Calculated properties

- AuGaO2 (space group No. 194): r2SCAN total magnetic moment per atom 0.0 μB/atom
- Au3Al8 (space group Cmmm): r2SCAN total magnetic moment per atom 0.0 μB/atom
- KGd3MgHfO8 (space group No. 113): r2SCAN (remark: the magnetic order is undecided) total magnetic moment per atom 0.0 μB/atom
- CaSO4 (calcium sulphate) (space group No. 88): r2SCAN total magnetic moment per atom 0.0 μB/atom
- GaCrO4 (space group No. 63): r2SCAN+U total magnetic moment per atom 0.0 μB/atom
- FeGaO3 (gallium ferrite) (space group No. 12): r2SCAN+U total magnetic moment per atom 0.0 μB/atom [expt.: FeGaO3 (orthorhombic Pc2_1n, Pna21): saturation moment per atom 0.09 μB (ceramic, 5 K, vibrating sample magnetometry)]
- B7AsP6 (space group No. 156): r2SCAN total magnetic moment per atom 0.0 μB/atom
- Ni6SiTe2 (space group No. 107): r2SCAN (remark: the magnetic order is undecided) total magnetic moment per atom 0.0 μB/atom
- Y5Cu4Zr10N20 (space group No. 12): r2SCAN (remark: the magnetic order is undecided) total magnetic moment per atom 0.0 μB/atom
- CuBS2 (space group Pca21): r2SCAN total magnetic moment per atom 0.0 μB/atom
- Ti16Ge5N12 (space group No. 187): PBEsol total magnetic moment per atom 0.0 μB/atom
- CuAu5 (space group No. 44): r2SCAN total magnetic moment per atom 0.0 μB/atom